Calculated properties

[DFT (LDA)] As4SiS8 in F-43m, at 2 GPa: computed E_gap = 0.9 eV
[DFT-HSE06] kesterite AgCuZnSnSe4: computed E_gap = 0.9 eV [measured: AgCuZnSnSe4 (alloy, I-4): band gap 1.12 eV (film)]
[PBEsol+SOC] ErPtSb in F-43m: computed E_gap = 0.0 eV
[DFT-PBEsol] Cu2CdGeSeSTe2 in Cm: computed E_gap = 0.0 eV